MgAgKTe2 (space group P3m1), temperature: 300 | Boltzmann equation in PET-MAD, on a structure that the potential relaxed and DFT didn't | coherence fraction κ_C/κ_L at 300 K (MLIP, BTE) 8 % | proportion of heat-carrying phonon scattering due to 4-phonon interactions at 300 K (Peierls-Boltzmann equation, machine-learning force field) 20 % | Λ at κ_cum/κ_L = 0.5 (MLP-based phonon BTE, 300 K) 10.7 nm
Zn2RhV (space group F-43m), temperature: 300 | Boltzmann equation in PET-MAD, on a structure that the potential relaxed and DFT didn't | coherence fraction κ_C/κ_L at 300 K (MLIP, BTE) 14 % | proportion of heat-carrying phonon scattering due to 4-phonon interactions at 300 K (Peierls-Boltzmann equation, machine-learning force field) 13 % | Λ at κ_cum/κ_L = 0.5 (MLP-based phonon BTE, 300 K) 2.8 nm
TaAl2LiO6 (space group R3), temperature: 300, grain: 20 | Boltzmann equation in PET-MAD, on a structure that the potential relaxed and DFT didn't | coherence fraction κ_C/κ_L at 300 K (MLIP, BTE) 7 % | proportion of heat-carrying phonon scattering due to 4-phonon interactions at 300 K (Peierls-Boltzmann equation, machine-learning force field) 3 % | Λ at κ_cum/κ_L = 0.5 (MLP-based phonon BTE, 300 K) 27.8 nm | mean phonon thermal conductivity κ_ph at 300 K and 20 nm grain size from the Boltzmann transport equation with a machine-learned interatomic potential 3.21 W/m·K
Al2GeAs2 (space group Imm2), temperature: 300, grain: 50 | Boltzmann equation in PET-MAD, on a structure that the potential relaxed and DFT didn't | coherence fraction κ_C/κ_L at 300 K (MLIP, BTE) 1 % | proportion of heat-carrying phonon scattering due to 4-phonon interactions at 300 K (Peierls-Boltzmann equation, machine-learning force field) 11 % | Λ at κ_cum/κ_L = 0.5 (MLP-based phonon BTE, 300 K) 289.1 nm | mean phonon thermal conductivity κ_ph at 300 K and 50 nm grain size from the Boltzmann transport equation with a machine-learned interatomic potential 9.42 W/m·K
Cs2GeO2Te (space group Cmc21), temperature: 300 | Boltzmann equation in PET-MAD, on a structure that the potential relaxed and DFT didn't | coherence fraction κ_C/κ_L at 300 K (MLIP, BTE) 24 % | proportion of heat-carrying phonon scattering due to 4-phonon interactions at 300 K (Peierls-Boltzmann equation, machine-learning force field) 23 % | Λ at κ_cum/κ_L = 0.5 (MLP-based phonon BTE, 300 K) 3.4 nm
FeWSi (space group F-43m), temperature: 300 | Boltzmann equation in PET-MAD, on a structure that the potential relaxed and DFT didn't | coherence fraction κ_C/κ_L at 300 K (MLIP, BTE) 0.0 % | proportion of heat-carrying phonon scattering due to 4-phonon interactions at 300 K (Peierls-Boltzmann equation, machine-learning force field) 3 % | Λ at κ_cum/κ_L = 0.5 (MLP-based phonon BTE, 300 K) 154.3 nm
CoNaO2 (space group P63/mmc), temperature: 300 | Boltzmann equation in PET-MAD, on a structure that the potential relaxed and DFT didn't | coherence fraction κ_C/κ_L at 300 K (MLIP, BTE) 2 % | proportion of heat-carrying phonon scattering due to 4-phonon interactions at 300 K (Peierls-Boltzmann equation, machine-learning force field) 10 % | Λ at κ_cum/κ_L = 0.5 (MLP-based phonon BTE, 300 K) 39.2 nm
AlZnRbP2 (space group I-4m2), temperature: 300 | Boltzmann equation in PET-MAD, on a structure that the potential relaxed and DFT didn't | coherence fraction κ_C/κ_L at 300 K (MLIP, BTE) 2 % | proportion of heat-carrying phonon scattering due to 4-phonon interactions at 300 K (Peierls-Boltzmann equation, machine-learning force field) 16 % | Λ at κ_cum/κ_L = 0.5 (MLP-based phonon BTE, 300 K) 14.7 nm
NiCs2P2 (space group Cmcm), temperature: 300 | Boltzmann equation in PET-MAD, on a structure that the potential relaxed and DFT didn't | coherence fraction κ_C/κ_L at 300 K (MLIP, BTE) 9 % | proportion of heat-carrying phonon scattering due to 4-phonon interactions at 300 K (Peierls-Boltzmann equation, machine-learning force field) 12 % | Λ at κ_cum/κ_L = 0.5 (MLP-based phonon BTE, 300 K) 8.5 nm
PtHf2Se6 (space group P-3m1), temperature: 300 | Boltzmann equation in PET-MAD, on a structure that the potential relaxed and DFT didn't | coherence fraction κ_C/κ_L at 300 K (MLIP, BTE) 1 % | proportion of heat-carrying phonon scattering due to 4-phonon interactions at 300 K (Peierls-Boltzmann equation, machine-learning force field) 7 % | Λ at κ_cum/κ_L = 0.5 (MLP-based phonon BTE, 300 K) 70.2 nm
TiGeO4 (space group I41md), temperature: 300 | Boltzmann equation in PET-MAD, on a structure that the potential relaxed and DFT didn't | coherence fraction κ_C/κ_L at 300 K (MLIP, BTE) 11 % | proportion of heat-carrying phonon scattering due to 4-phonon interactions at 300 K (Peierls-Boltzmann equation, machine-learning force field) 14 % | Λ at κ_cum/κ_L = 0.5 (MLP-based phonon BTE, 300 K) 11.6 nm
Ag4SiO4 (space group I-4m2), temperature: 300 | Boltzmann equation in PET-MAD, on a structure that the potential relaxed and DFT didn't | coherence fraction κ_C/κ_L at 300 K (MLIP, BTE) 17 % | proportion of heat-carrying phonon scattering due to 4-phonon interactions at 300 K (Peierls-Boltzmann equation, machine-learning force field) 27 % | Λ at κ_cum/κ_L = 0.5 (MLP-based phonon BTE, 300 K) 5.6 nm
Pt2Be3Se5 (space group I-4m2), temperature: 300 | Boltzmann equation in PET-MAD, on a structure that the potential relaxed and DFT didn't | coherence fraction κ_C/κ_L at 300 K (MLIP, BTE) 0.0 % | proportion of heat-carrying phonon scattering due to 4-phonon interactions at 300 K (Peierls-Boltzmann equation, machine-learning force field) 10 % | Λ at κ_cum/κ_L = 0.5 (MLP-based phonon BTE, 300 K) 80.6 nm
VYO4 (space group I41/a), temperature: 300 | Boltzmann equation in PET-MAD, on a structure that the potential relaxed and DFT didn't | coherence fraction κ_C/κ_L at 300 K (MLIP, BTE) 5 % | proportion of heat-carrying phonon scattering due to 4-phonon interactions at 300 K (Peierls-Boltzmann equation, machine-learning force field) 3 % | Λ at κ_cum/κ_L = 0.5 (MLP-based phonon BTE, 300 K) 23.0 nm | a-axis lattice thermal conductivity at 300 K (BTE, machine-learned potential) 8.57 W/m·K | lattice contribution to the thermal conductivity along b at 300 K (Boltzmann transport, ML interatomic potential) 8.57 W/m·K | lattice thermal conductivity κ_L in the c direction at 300 K from the phonon BTE with a machine learning interatomic potential 6.10 W/m·K; vs experimental value: VYO4 (I41/amd): thermal conductivity 8.9 W/(m K) (in the basal plane, 295 K, quasi-one-dimensional flash method), thermal conductivity 12.1 W/(m K) (along c, 295 K, quasi-one-dimensional flash method)
delafossite CoAgO2 (space group R-3m), temperature: 300 | Boltzmann equation in PET-MAD, on a structure that the potential relaxed and DFT didn't | coherence fraction κ_C/κ_L at 300 K (MLIP, BTE) 0.0 % | proportion of heat-carrying phonon scattering due to 4-phonon interactions at 300 K (Peierls-Boltzmann equation, machine-learning force field) 9 % | Λ at κ_cum/κ_L = 0.5 (MLP-based phonon BTE, 300 K) 83.2 nm
TaAgNa2O4 (space group P2/c), temperature: 300 | Boltzmann equation in PET-MAD, on a structure that the potential relaxed and DFT didn't | coherence fraction κ_C/κ_L at 300 K (MLIP, BTE) 17 % | proportion of heat-carrying phonon scattering due to 4-phonon interactions at 300 K (Peierls-Boltzmann equation, machine-learning force field) 10 % | Λ at κ_cum/κ_L = 0.5 (MLP-based phonon BTE, 300 K) 7.2 nm
ScRbCl2F2 (space group P4/mmm), temperature: 300 | Boltzmann equation in PET-MAD, on a structure that the potential relaxed and DFT didn't | coherence fraction κ_C/κ_L at 300 K (MLIP, BTE) 10 % | proportion of heat-carrying phonon scattering due to 4-phonon interactions at 300 K (Peierls-Boltzmann equation, machine-learning force field) 15 % | Λ at κ_cum/κ_L = 0.5 (MLP-based phonon BTE, 300 K) 3.3 nm
TlLaSe2 (space group R-3m), temperature: 300 | Boltzmann equation in PET-MAD, on a structure that the potential relaxed and DFT didn't | coherence fraction κ_C/κ_L at 300 K (MLIP, BTE) 7 % | proportion of heat-carrying phonon scattering due to 4-phonon interactions at 300 K (Peierls-Boltzmann equation, machine-learning force field) 22 % | Λ at κ_cum/κ_L = 0.5 (MLP-based phonon BTE, 300 K) 3.8 nm
Be2SrAs2 (space group P-3m1), temperature: 300, grain: 50 | Boltzmann equation in PET-MAD, on a structure that the potential relaxed and DFT didn't | coherence fraction κ_C/κ_L at 300 K (MLIP, BTE) 1 % | proportion of heat-carrying phonon scattering due to 4-phonon interactions at 300 K (Peierls-Boltzmann equation, machine-learning force field) 14 % | Λ at κ_cum/κ_L = 0.5 (MLP-based phonon BTE, 300 K) 42.3 nm | mean phonon thermal conductivity κ_ph at 300 K and 50 nm grain size from the Boltzmann transport equation with a machine-learned interatomic potential 9.44 W/m·K
NaRhO2 (space group R-3m), temperature: 300 | Boltzmann equation in PET-MAD, on a structure that the potential relaxed and DFT didn't | coherence fraction κ_C/κ_L at 300 K (MLIP, BTE) 0.0 % | proportion of heat-carrying phonon scattering due to 4-phonon interactions at 300 K (Peierls-Boltzmann equation, machine-learning force field) 10 % | Λ at κ_cum/κ_L = 0.5 (MLP-based phonon BTE, 300 K) 68.3 nm
Ba2LaSbO6 (space group R-3), temperature: 300 | Boltzmann equation in PET-MAD, on a structure that the potential relaxed and DFT didn't | coherence fraction κ_C/κ_L at 300 K (MLIP, BTE) 23 % | proportion of heat-carrying phonon scattering due to 4-phonon interactions at 300 K (Peierls-Boltzmann equation, machine-learning force field) 21 % | Λ at κ_cum/κ_L = 0.5 (MLP-based phonon BTE, 300 K) 2.2 nm
ilmenite-type KSbO3, temperature: 300 | Boltzmann equation in PET-MAD, on a structure that the potential relaxed and DFT didn't | coherence fraction κ_C/κ_L at 300 K (MLIP, BTE) 3 % | proportion of heat-carrying phonon scattering due to 4-phonon interactions at 300 K (Peierls-Boltzmann equation, machine-learning force field) 5 % | Λ at κ_cum/κ_L = 0.5 (MLP-based phonon BTE, 300 K) 36.4 nm
Cs2U2O7 (space group C2/m), temperature: 300 | Boltzmann equation in PET-OMat, on a structure that the potential relaxed and DFT didn't | coherence fraction κ_C/κ_L at 300 K (MLIP, BTE) 20 % | proportion of heat-carrying phonon scattering due to 4-phonon interactions at 300 K (Peierls-Boltzmann equation, machine-learning force field) 17 % | Λ at κ_cum/κ_L = 0.5 (MLP-based phonon BTE, 300 K) 2.7 nm
ThB2As2Se2 (space group Cccm), temperature: 300, grain: 50 | Boltzmann equation in PET-MAD, on a structure that the potential relaxed and DFT didn't | coherence fraction κ_C/κ_L at 300 K (MLIP, BTE) 2 % | proportion of heat-carrying phonon scattering due to 4-phonon interactions at 300 K (Peierls-Boltzmann equation, machine-learning force field) 3 % | Λ at κ_cum/κ_L = 0.5 (MLP-based phonon BTE, 300 K) 49.8 nm | mean phonon thermal conductivity κ_ph at 300 K and 50 nm grain size from the Boltzmann transport equation with a machine-learned interatomic potential 2.31 W/m·K